Calculated properties

At the r2SCAN meta-GGA level, calcium indate [#63] shows an atomic volume of 12.6 A^3/atom.
At the r2SCAN meta-GGA level, Ca6Sn2NF [#225] shows an atomic volume of 23.5 A^3/atom.
At the r2SCAN meta-GGA level, HfNbWC3 [P3m1] shows an atomic volume of 11.3 A^3/atom.
At the DFT (PBEsol) level, TiRu2Al [#123] shows an atomic volume of 13.7 A^3/atom.
At the HSE06 hybrid DFT level, NiSi2 [Fm-3m] shows an atomic volume of 13.0 A^3/atom. As measured, it has a volume of 13.17 Å³/atom (diffraction).
At the r2SCAN meta-GGA level, GaB4As5 [#44] shows an atomic volume of 15.3 A^3/atom.
According to HSE06 hybrid DFT, V8Au2AlSiB4 [#44] has an atomic volume of 12.2 A^3/atom.
According to DFT (PBEsol), CaIn2Te2S2 [#5] has an atomic volume of 28.6 A^3/atom.
According to PET-OMat-S (machine-learned potential), Ta10Nb3 [#2] has an atomic volume of 18.3 A^3/atom.
According to Stillinger-Weber (force field), zinc telluride [#216] has an atomic volume of 28.4 A^3/atom. Measurements on it find a volume of 28.22 Å³/atom (diffraction).
At the DFT (PBEsol) level, WAlO4 [#164] shows an atomic volume of 15.1 A^3/atom. Experimentally, WAlO4 (C2/m) has a volume of 9.78 Å³/atom (diffraction).
According to DFT (PBEsol), AuCu5 [#189] has an atomic volume of 12.4 A^3/atom.
According to r2SCAN meta-GGA, RhSn2 [#225] has an atomic volume of 21.3 A^3/atom. In experiments on RhSn2 (I4/mcm), the volume is 19.25 Å³/atom (diffraction).
At the DFT (PBEsol) level, α-lithium oxide shows an atomic volume of 8.0 A^3/atom. When it is measured, the volume is 8.23 Å³/atom (diffraction).
According to DFT (PBEsol), Ag2CdI4 [I-42m] has an atomic volume of 36.1 A^3/atom.
At the SevenNet-l3i5 (machine-learned potential) level, PdPtGe [#156] (remark: doubtful: it relaxed to a cell whose proportions differ from the given one's by over 8%) shows an atomic volume of 16.0 A^3/atom.
At the SevenNet-l3i5 (machine-learned potential) level, RhCu2 [#164] shows an atomic volume of 12.9 A^3/atom.
According to MACE-MPA-0 (machine-learned potential), NaCoF3 [#63] has an atomic volume of 12.4 A^3/atom. In experiments on NaCoF3 (Pnma), the volume is 11.83 Å³/atom (293 K, diffraction).
According to r2SCAN meta-GGA, HfTiRu [#63] has an atomic volume of 16.8 A^3/atom.
At the HSEsol level, Sr2Cu2BiSb [#12] shows an atomic volume of 26.1 A^3/atom.
At the PET-OMAD-S (machine-learned potential) level, Ru6Pt [#166] shows an atomic volume of 13.6 A^3/atom.
At the DFT (PBEsol) level, Zr3Ni4Si4 [#71] shows an atomic volume of 14.0 A^3/atom.
At the DFT (PBEsol) level, SrZn2Al2 [#139] shows an atomic volume of 19.9 A^3/atom.
At the DFT (PBEsol) level, YbFe4Ge2 [#136] shows an atomic volume of 13.5 A^3/atom. Measurements on YbFe4Ge2 (P42/mnm) find a volume of 14.47 Å³/atom (diffraction).
According to HSE06 hybrid DFT, K2NaTiOF5 [#107] has an atomic volume of 14.7 A^3/atom.
According to SevenNet-l3i5 (machine-learned potential), MnW3B8 [Pm] has an atomic volume of 9.0 A^3/atom.
According to HSE12s, TiCo2Al5 [#139] has an atomic volume of 13.4 A^3/atom.
According to DFT (PBEsol), TiNbMn4 [#164] has an atomic volume of 12.4 A^3/atom.
At the r2SCAN meta-GGA level, Sn4S5 [#87] shows an atomic volume of 24.5 A^3/atom.
At the r2SCAN meta-GGA level, Ba2ZnBiSb [#36] shows an atomic volume of 37.6 A^3/atom.
At the DFT (PBEsol) level, IrPdGe [#129] shows an atomic volume of 15.4 A^3/atom.
At the SG4 level, LuAlC [#11] shows an atomic volume of 15.0 A^3/atom.